We ran hybrid DFT (HSE06) on As₄Si₂Sr₃ (C2/c, No. 15) and found that its Nv*K* for holes (HSE06) is 1.5, its minimum effective mass of holes over all directions at the HSE06 level is 0.28 mₑ, its mh* in the heaviest direction (HSE06) is 1.71 mₑ, its min[E_VB1(k) − E_VB2(k)] for the top two valence bands near the VBM (HSE06) is 0.11 eV, its assured Nv*K* for holes (HSE06) is 1.5 and its assured hole density-of-states effective mass (HSE06) is 0.69 mₑ.
When Cu₃SiTe₄ (I4̄2m, No. 121) is calculated with r2SCAN+rVV10, the G is 22 GPa and the modulus of elasticity in tension is 59 GPa.
When Heusler CuRh₂Sn (Fm3̄m, No. 225) is calculated with r2SCAN+rVV10, the net magnetic moment μ is 0.00 μB per atom.
When CoCrPt₂ (P4/mmm, No. 123) is calculated with DFT (r2SCAN), the cell volume per atom is 13.9 Å³/atom. When it is measured, the volume is 13.66 Å³/atom (diffraction).
We ran r2SCAN+rVV10 on the (2-1-13) surface of Pd20Te7 (R-3) and found that its surface energy is 1.22 J/m².
When LaOBr (P4/nmm) is calculated with r2SCAN+U ΔSCF, scaled to measurement, the lowest Ce³⁺ 4f–5d absorption energy is 3.40 eV and the Ce³⁺ 5d–4f emission energy is 3.10 eV.
When Au₂Cu₃ (P4/m, No. 83) is calculated with DFT (r2SCAN), the computed band gap Eg is 0.00 eV.
We ran DFT (r2SCAN) on an interstitial aluminum atom in BeGe₂N₄Zn (I4̄, No. 82) and found that its change in the cell's net magnetic moment due to a single aluminum interstitial is 0.00 Bohr magnetons.
We ran DFT (r2SCAN) on a (112̄2)-oriented surface of alpha-Hf and found that its vacuum work function is 3.67 eV. As measured, Hf (P63/mmc) has a work function of 3.53 eV (thermionic).
We ran r2SCAN+rVV10 on a (0 0 1)-oriented surface of C₁₄I₃InO₁₄Re₄ (C2/c, No. 15) and found that its valence band maximum below the vacuum level is 6.13 eV.
When a (3 3 2)-oriented surface of SiW₂ (I4/mcm, No. 140) is calculated with DFT (r2SCAN), the vacuum work function is 4.54 eV.
We ran r2SCAN+U on O₆V₂Zn (C2/c, No. 15) and found that its net magnetic moment μ is 0.00 μB per atom.
When Heusler MgNi₂Sb is calculated with DFT (PBEsol), the bulk modulus B is 128 GPa.
We ran r2SCAN+rVV10 on Cl₆CsKPb₂ (Amm2, No. 38) and found that its computed band gap Eg is 2.81 eV.
We ran DFT (r2SCAN) on Cd₂O₃Rb₂ (P2₁/c, No. 14) and found that its bulk modulus B is 57 GPa.
When CuS₂Tm (Pnma, No. 62) is calculated with r2SCAN+rVV10, the ΔEf is -1.62 eV per atom.
When a neutral vacant sulfur site in sulvanite-type Cu₃NbS₄ (S-rich conditions) is calculated with DFT (r2SCAN), the formation energy is 4.11 eV.
When AgLa₄O₇ (P1̄, No. 2) (carriers: electrons) is calculated with HSE06 with spin-orbit coupling where it matters, over all directions (remark: without spin-orbit coupling), the electron effective mass m* is 1.55 mₑ.
When O₄PSb (P2₁/m, No. 11) is calculated with r2SCAN+rVV10, harmonic, the minimum optical phonon frequency at q = 0 (r2SCAN, imaginary given as negative) is 60 cm-1, the highest optical phonon frequency at the Gamma point calculated with r2SCAN without LO/TO splitting is 1106 cm-1, the minimum r2SCAN phonon frequency at cell-doubling zone-boundary points (negative if imaginary) is -43 cm-1, the r2SCAN imaginary soft-mode frequency (most negative value, 0 if none) is -43 cm-1 and the r²SCAN maximum phonon frequency ω_max is 1193 cm-1. As measured, it has a highest zone-centre phonon of 1053 cm⁻¹ (monoclinic layered, powder, 300 K, Raman scattering).
When an interstitial gold atom in zincite (OZn) is calculated with the study of a defect (r2SCAN, against HSE06's band edges), the E_f(defect) at EF = (EV + EC)/2 for the most favorable chemical potentials is 3.78 eV and the interstitial E_f at EF = Eg/2 (elemental chemical potential) is 3.78 eV.
We ran DFT (r2SCAN) on wurtzite-stannite Ag₂GeHgS₄ and found that its ε_elec from r2SCAN is 7.38.
We ran r2SCANh on MgZn7Si8Sb4As12 (P1) and found that its net magnetic moment μ is 0.00 μB per atom.
We ran DFT (r2SCAN) on CaSi₂Y (Pmma, No. 51) and found that its bulk modulus B is 74 GPa.
When MoN₂Zr (R3̄m, No. 166) is calculated with DFT (r2SCAN), the cell volume per atom is 11.0 Å³/atom.